With MACE-MPA-0 (machine-learned potential), we obtain for Ca3Tl4Al2 (C2/m) a V/N of 27 Å^3/atom. Calculations on HfTa2C2 (Immm) with DFT (PBEsol) yield a V/N of 13 Å^3/atom. With DFT (PBEsol), we obtain for Al5P4Sb (Cm) a V/N of 22 Å^3/atom. Calculations on Te (P3121) with DFT-LDA (remark: doubtful: it relaxed to a cell whose proportions differ from the given one's by over 8%) yield a V/N of 31 Å^3/atom. Experimentally, it has a volume of 33.99 Å³/atom (diffraction). With PET-OMat-S (machine-learned potential), we obtain for SnSe (I4/m) a V/N of 36 Å^3/atom. In experiments on SnSe (Fm-3m), the volume is 27.27 Å³/atom (diffraction). With PET-MAD-S 1.6 (machine-learned potential), we obtain for NaCuZnSnS4 (I-4) a V/N of 22 Å^3/atom. Calculations on NaBGeO4 (I-4) with HSE06 hybrid DFT yield a V/N of 11 Å^3/atom. Calculations on ordered In0.25Al0.75P0.5As0.5 (Amm2) with HSE06 hybrid DFT yield a V/N of 23 Å^3/atom. With SevenNet-l3i5 (machine-learned potential), we obtain for K2NaLiPbO4 (Cm) a V/N of 16 Å^3/atom. With MACE-MPA-0 (machine-learned potential), we obtain for Ta2Ti5WMo4 (I4/mmm) a V/N of 17 Å^3/atom. With r2SCAN meta-GGA, we obtain for Sc5Ru (P-1) a V/N of 22 Å^3/atom. Calculations on Sn3Se2S4 (Cm) with r2SCAN+D3(BJ) yield a V/N of 24 Å^3/atom.